Simulation summary

hexagonal SnFe3Ge2 (space group P6/mmm, No. 191), uniaxially strained by -0.5% along [11-20] by r²SCAN (remark: without LO-TO splitting) -> top optical phonon 304 cm⁻¹
monoclinic LaLuY2O6 (space group Pm, No. 6) by GAM -> longitudinal speed of sound in a polycrystal 4.895 km/s, transverse speed of sound in a polycrystal 2.051 km/s, elastic Debye temperature 282.1 K
tetragonal Ca3ZnAg2 (space group P4/mmm, No. 123) by TM -> volume 24 Å³ per atom
monoclinic SrOBr (space group C2/m, No. 12), P = 3 GPa by rVV10 -> lowest optical phonon at the zone centre (negative if imaginary) 80.13 cm⁻¹
AgZnSO4F (space group C2/c) by SevenNet-l3i5 (machine-learned potential) (remark: without LO-TO splitting) -> top optical phonon 1025 cm⁻¹
ZnS (space group P3m1), +2% biaxial strain in the (11-20) plane by MACE-MPA-0 (machine-learned potential) -> volume 21 Å³ per atom [observed: unstrained ZnS (4-layer polytype, P63mc): volume = 19.81 Å³/atom (diffraction)]
triclinic TlPS2TeSe (space group P1, No. 1) by SCAN+rVV10 -> computed band gap 0.9 eV
cubic LaAu4In (space group F-43m, No. 216) by GGA-PBEsol -> energy of formation -0.5 eV per atom
triclinic Ag4TiGeS6 (space group P1, No. 1) by GGA-PBEsol -> volume 21 Å³ per atom
tetragonal Al5P3Sb2 (space group I-4m2, No. 119) by BEEF-vdW -> volume 24 Å³ per atom
cubic ZnLa3O (space group Pm-3m, No. 221) by SG4 -> volume 24 Å³ per atom
AgPN2 (space group I-42d), at 8 GPa by GGA-PBEsol -> static permittivity 11
monoclinic ZrTaSn2S4Se4 (space group C2/m, No. 12) by HSE (remark: doubtful: it includes the strain energy of another functional's geometry) -> energy of mixing from ZrSnS2Se2 and TaSnS2Se2 in the P-3m1 structure 4.286 meV/atom
monoclinic SrSnAs (space group P2_1/m, No. 11) by GGA-PBEsol -> density of states within about 0.4 eV of the Fermi level 0.426 states/eV per atom
NiAs-type NbS (space group P63/mmc), +3% biaxial strain in the (10-10) plane by HSE (remark: without LO-TO splitting) -> top optical phonon 361 cm⁻¹
rhombohedral Ac2SH4 (space group R-3m, No. 166) by GGA-PBEsol -> elastic Debye temperature 309.1 K
hexagonal MnIn (space group P6/mmm, No. 191) by MS1 -> density of states within about 0.2 eV of the Fermi level 0.550 states/eV per atom, spin polarisation near the Fermi level -50.11 %, largest spin moment on one atom 3.734 μB
orthorhombic indium orthovanadate, uniaxially strained by +1.6% along [100] by HSE -> computed band gap 4.7 eV
orthorhombic NbWB2 (space group Pmc2_1, No. 26) by HSE -> computed band gap 0.0 eV
tetragonal Al3As2Sb (space group I-4m2, No. 119) by r²SCAN (remark: without LO-TO splitting) -> top optical phonon 375 cm⁻¹
cubic MgY2Al (space group Fm-3m, No. 225) by GGA-PBEsol -> electron-phonon coupling constant λ 0.204, electrons' mean free path at 300 K 7.212 nm
orthorhombic LiGaSeS (space group I2_12_12_1, No. 24), biaxially strained by +1.5% in the (001) plane, cell otherwise fixed by CHGNet 0.3.0 (machine-learned potential) (remark: without LO-TO splitting) -> top optical phonon 278 cm⁻¹
hexagonal cobalt cyanamide (CoCN2) (space group P6_3/mmc, No. 194), (0001) biaxial strain, ε = -1% by optB86b-vdW -> density of states within about 0.2 eV of the Fermi level 0.362 states/eV per atom, energy relative to the unstrained cell 1.551 meV/atom, mean in-plane stress, positive in tension -2.485 GPa
W4C3 (space group I4/mmm) by MACE-MPA-0 (machine-learned potential) -> elastic constant C44 97.03 GPa, Poisson's ratio (Hill average) 0.324, longitudinal speed of sound in a polycrystal 5.844 km/s, transverse speed of sound in a polycrystal 2.981 km/s, elastic Debye temperature 442.8 K
tetragonal zinc aluminum telluride (ZnAl2Te4) (space group P-42m, No. 111) by r²SCAN -> static permittivity 10
trigonal In4NP2As (space group P3m1, No. 156) by PET-MAD-S 1.6 (machine-learned potential) -> energy of formation -0.2 eV per atom
monoclinic K3NaSiCN4 (space group Cm, No. 8) by r²SCAN -> density 2.077 g/cm³, mean distance to the nearest neighbour 1.917 Å, lattice constant a 11.88 Å, lattice constant b 5.572 Å, lattice constant c 5.728 Å, β of the conventional cell 94.14 °
monoclinic TaNb2S6H3 (space group Cm, No. 8) by DFT-LDA (remark: doubtful) -> mean electron mass 0.63 electron masses
2H-gallium(III) antimonide by GGA-PBEsol -> lowest optical phonon at the zone centre (negative if imaginary) 36.82 cm⁻¹, lattice thermal conductivity across the c axis at 300 K 24.60 W/(m K) [observed: GaSb (zincblende, F-43m): thermal conductivity = 33 W/(m K) (298 K)]
cubic Pd3Zn (space group Pm-3m, No. 221) by DFT-LDA -> mean Fermi velocity 3.733 10⁵ m/s
hexagonal Al4SiC4, +2.25% strain along [11-20], no Poisson relaxation by GGA-PBEsol -> lowest optical phonon at the zone centre (negative if imaginary) 80.41 cm⁻¹, mean electronic relative permittivity 8.046, long-wavelength refractive index (mean over directions) 2.837
orthorhombic RbSc2Cl7 (space group Cmmm, No. 65) by r2SCAN+D3(BJ) -> volume 26 Å³ per atom